Computed values

With PBE0@PBE, we obtain for the (101̄0) facet of wurtzite zinc telluride (slab thickness = 14.8 Å) a calculated lowest direct bandgap of 3.183 eV. In experiments on ZnTe (P63mc), the band gap is 2.3 eV (nanostructure, micro-photoluminescence of single nanowires at room temperature).
Calculations on a freestanding sheet of MoWS₄ [No. 12] (3 layers thick) with HSE06@PBE yield a calculated lowest direct bandgap of 2.067 eV. In experiments on bulk MoWS4 (alloy, P63/mmc), the smallest direct gap is 1.92 eV (80 K, reflectance).
With MS2, we obtain for gallium monoarsenide (GaAs) a calculated lowest direct bandgap of 0.526 eV. Experiment gives it a band gap of 1.4 eV (cubic, 298 K).
Calculations on dicesium tin hexaiodide (Cs₂SnI₆) [No. 225] with PBE0@PBE yield a calculated lowest direct bandgap of 1.701 eV.
Calculations on beta-potassium bismuth disulfide with HSE06@PBE yield a calculated lowest direct bandgap of 2.435 eV. In experiments on KBiS2 (alloy, Fm-3m), the band gap is 1.23 eV (diffuse reflectance).
Calculations on the (010) facet of titanium(IV) oxide (TiO₂) [No. 62] (slab thickness = 7.5 Å) with DFT-HSE06 yield a calculated lowest direct bandgap of 4.910 eV. Experiment gives bulk TiO2 (anatase, I41/amd) a smallest direct gap of 3.5 eV.
With HSE06@PBE, we obtain for the (0001) facet of ilmenite lithium metaniobate (slab thickness = 14.2 Å) a calculated lowest direct bandgap of 5.937 eV. In experiments on bulk LiNbO3 (R3c), the smallest direct gap is 4.3 eV (single crystal, 298 K, direct transition).
Calculations on the (010) surface of Pb4SSeTe2 [C2/m] (8.8 Å film) with DFT-r2SCAN yield a calculated lowest direct bandgap of 1.319 eV.
With GLLB-SC, we obtain for the (010) facet of Zn₃Hg₂CdSe₆ [No. 8] (slab thickness = 12.7 Å) a calculated lowest direct bandgap of 1.745 eV.
Calculations on CsRbSnBr6 [F-43m] with HSE06@PBE yield a calculated lowest direct bandgap of 2.400 eV.
With PBE+D3, we obtain for the (11-20) surface of Mg2ZnS3 [P-3m1] (7.3 Å film) a calculated lowest direct bandgap of 1.638 eV.
With PBE0@PBE, we obtain for the (001) surface of zabuyelite (Li2CO3) [C2/c] (8.4 Å film) a calculated lowest direct bandgap of 7.602 eV. As measured, bulk Li2CO3 (C2/c) has an optical gap of 7.5 eV (roughly, between 7.1 and 7.6 eV by the onset's assumed shape, at 295 K, by reflection electron energy loss spectroscopy).